Stillinger-Weber (force field) run on zinc-blende ZnS, (111) biaxial strain, ε = +0.5% finished: volume = 20 Å³ per atom [expt.: unstrained ZnS (F-43m): volume = 19.09 Å³/atom (diffraction)]
PBE+D3(BJ) run on ZrTe2 (space group No. 164) finished: volume = 28 Å³ per atom
MACE-MPA-0 (machine-learned potential) run on ZrNbN2 (space group No. 123) finished: volume = 12 Å³ per atom
DFT (PBE) run on Y2Re4SiGeC2 (space group No. 38), (001) biaxial strain, ε = +2.4% finished: volume = 16 Å³ per atom
PET-OMat-S (machine-learned potential) run on Ni3Cu3Sn2 (space group No. 38), (001) biaxial strain, ε = -1.5% finished: volume = 13 Å³ per atom
MEAM (force field) run on L10 CoPd, (001) biaxial strain, ε = +1% finished: volume = 13 Å³ per atom
TPSS run on MoAl5 (space group P6322), +2% uniaxial strain along [0001] finished: volume = 15 Å³ per atom [expt.: unstrained MoAl5 (P6322): volume = 15.43 Å³/atom (diffraction)]
DFT (PBE) run on CoAg4Al7 (space group No. 10), pressure: 4 GPa finished: volume = 16 Å³ per atom
DFT (PBEsol) run on MgZn2O3 (space group P63mc), +0.8% uniaxial strain along [1-100] finished: volume = 12 Å³ per atom
DFT (PBEsol) run on CoPtSi2 (space group P21) finished: volume = 12 Å³ per atom
DFT (PBE) run on BaNiAs (space group P213) finished: volume = 24 Å³ per atom
DFT (r2SCAN) run on CsKH6HfO6 (space group No. 146) finished: volume = 12 Å³ per atom
DFT (PBE) run on Be12Ta (space group No. 139) finished: volume = 9 Å³ per atom
revPBE run on PtNi3Si4 (space group Pm), -1% biaxial strain in the (001) plane finished: volume = 13 Å³ per atom
DFT (PBEsol) run on MnSe (space group No. 194) (remark: not the ground state; doubtful) finished: volume = 17 Å³ per atom [expt.: MnSe (P63mc): volume = 24.70 Å³/atom (diffraction)]
MACE-MPA-0 (machine-learned potential) run on Ru4GeSi3 (space group R3), +3% uniaxial strain along [0001] finished: volume = 14 Å³ per atom
PET-MAD-S 1.6 (machine-learned potential) run on Au2In2SeS3 (space group No. 5) finished: volume = 25 Å³ per atom
DFT (PBEsol) run on Ni2NBr (space group No. 187), pressure: 10 GPa finished: volume = 11 Å³ per atom
DFT (PBEsol) run on YSc3InN5 (space group No. 160), (0001) biaxial strain, ε = +1.2% finished: volume = 12 Å³ per atom
PET-MAD-S 1.6 (machine-learned potential) run on ordered Sn0.25Si0.25Ge0.5 (space group No. 122) finished: volume = 25 Å³ per atom
PET-OMAD-S (machine-learned potential) run on 2H-GaSb finished: volume = 28 Å³ per atom
DFT (r2SCAN) run on SiPN3 (space group No. 38) finished: volume = 11 Å³ per atom
SCAN run on ordered In0.5Al0.5N (space group No. 187) finished: volume = 13 Å³ per atom
SevenNet-0 (machine-learned potential) run on Hf2TiVO8 (space group No. 8) finished: volume = 13 Å³ per atom